[MACE-MPA-0 (machine-learned potential)] MnCoF₄ (space group Cmm2): shear modulus (Hill average) = 32.89 GPa, Young's modulus (Hill average) = 87.47 GPa, Poisson's ratio (Hill average) = 0.330, longitudinal speed of sound in a polycrystal = 5.731 km/s, transverse speed of sound in a polycrystal = 2.887 km/s, elastic Debye temperature = 406.6 K
[WC] TiCu (space group P-6m2), -2.4% biaxial strain in the (0001) plane: density of states within about 0.2 eV of the Fermi level = 0.940 states/eV per atom, mean Fermi velocity = 3.266 10⁵ m/s
[PBE] MgNa₂SnSe₄ (space group C2/m), in the MgAg₂SnSe₄ lattice: calculated smallest direct gap = 0.473 eV
[PBEsol] La₂Rh₂In (space group P4/mbm): density of states within about 0.2 eV of the Fermi level = 0.613 states/eV per atom
[PBEsol] SrCaPbTiO₆ (space group I4̄), -2.25% (001) biaxial strain, out-of-plane dimension fixed (remark: doubtful): hole mass (harmonic mean over directions) = 3.646 m_e
[PBEsol] ScTeI, 2D slab (remark: doubtful): ionization energy = 5.77 eV
[PBE+U] Tl₂Ti₃VO₉ (space group C2/m): formation energy = -2.80 eV per atom
[PW91] Mn2AlB2 MAB phase (space group Cmmm): calculated band gap = 0.00 eV; vs observed: band gap 0 eV (metallic, no gap)
[PBE] W5Mo2 (space group Fmmm): lattice constant a = 3.178 Å, lattice constant b = 4.493 Å, lattice constant c = 31.50 Å, density = 16.40 g/cm³, mean distance to the nearest neighbour = 2.751 Å, shortest distance from Mo to its first shell of neighbours = 2.749 Å
[PBE] rocksalt magnesium sulphide, +3% (001) biaxial strain, out-of-plane dimension fixed: lowest optical phonon at the zone centre (negative if imaginary) = 157.6 cm⁻¹, mean electronic relative permittivity = 5.396, long-wavelength refractive index (mean over directions) = 2.323, birefringence (extraordinary less ordinary index) = -0.017; vs observed: unstrained MgS (B1, Fm-3m): refractive index 2.271 (at 589 nm); unstrained MgS (rock salt, Fm-3m): electronic permittivity 5.1
[SevenNet-l3i5 (machine-learned potential)] Sn₃SiC₄ (space group P4̄3m) (remark: without LO-TO splitting): highest zone-center phonon = 660 cm⁻¹
[r2SCAN] HgZnS₂ (space group P6₃mc), strained +6.75% in shear between [11̄00] and [0001]: calculated band gap = 0.79 eV
[r2SCAN] In2GaP2Sb (space group Imm2): calculated band gap = 0.71 eV
[GFN1-xTB (tight binding)] InGa2N3 (space group P3m1): volume = 14.2 Å³ per atom
[PBE] NbSi₆C₇ (space group R3m): formation energy = -0.14 eV per atom
[PBEsol] Ba₂PbSnO₆ (space group P4/mmm): volume = 15.3 Å³ per atom
[PBE+U] LiAlVO₄ (space group Imma): largest spin moment on one atom = 0.980 μB
[PBEsol] Ge₂SSe, 2D slab, +2% in-plane uniaxial strain perpendicular to the shortest lattice vector: electron affinity = 3.46 eV
[r2SCAN] K₂CrMnF₈ (space group P2₁/c): magnetic moment = 0.58 μB per atom
[PBEsol] Sr₂InVO₆ (space group Fm3̄m) (remark: doubtful): hole mass (harmonic mean over directions) = 1.187 m_e
[SevenNet-0 (machine-learned potential)] MnBi₂Te₄, 2D slab, biaxial strain ε∥ = +1.6%: energy relative to the unstrained cell = 2.645 meV/atom, mean in-plane stress, positive in tension = 1.103 N/m
[PBEsol] Sn₂Si₃Ge₅ (space group I4̄m2), (100) in-plane biaxial strain of +3%: volume = 24.9 Å³ per atom
[PBEsol] ZrNbRu₂Si₂ (space group Pm), at 8 GPa: density of states within about 0.4 eV of the Fermi level = 0.609 states/eV per atom
[optB88-vdW] manganese diboride (space group P6/mmm), (112̄0) in-plane biaxial strain of -3.6% (remark: not the ground state): density of states within about 0.2 eV of the Fermi level = 0.317 states/eV per atom, mean Fermi velocity = 4.997 10⁵ m/s, spin polarisation near the Fermi level = -2.08 %, largest spin moment on one atom = 1.664 μB; vs observed: unstrained MnB2 (P6/mmm): ordered moment 2.6 μB (for Mn, 77 K)
[LDA] lead titanium oxide (space group Pm3̄m) (remark: doubtful): electron effective mass = 0.62 electron masses
[PBEsol] CsCl-type RuSc: elastic Debye temperature = 366.0 K
[r2SCAN] InAlSn₄As₂ (space group P6̄m2) (remark: doubtful): density of states at the Fermi level = 0.401 states/eV per atom
[rVV10] ScPbPBr₂ (space group P6̄m2), in the ScPbPI₂ lattice (remark: doubtful): electron effective mass = 0.36 electron masses
[r2SCAN] Si₅GeP₈ (space group Pm): formation energy = 0.01 eV per atom
[MACE-MPA-0 (machine-learned potential)] CeOS (space group F4̄3m): volume = 18.8 Å³ per atom
[PET-OMat-S (machine-learned potential)] NbWO₅ (space group Pmmm): lowest optical phonon at the zone centre (negative if imaginary) = -111.8 cm⁻¹
[PBE] cubic KBH4 (space group F-43m), -1% uniaxial strain along [110]: density = 1.193 g/cm³, mean distance to the nearest neighbour = 1.494 Å, shortest distance from B to its first shell of neighbours = 1.229 Å, longest distance from B to its first shell of neighbours = 1.230 Å, mean transverse strain = 0.263 %; vs observed: unstrained KBH4 (cubic, F-43m): density 1.178 g/cm³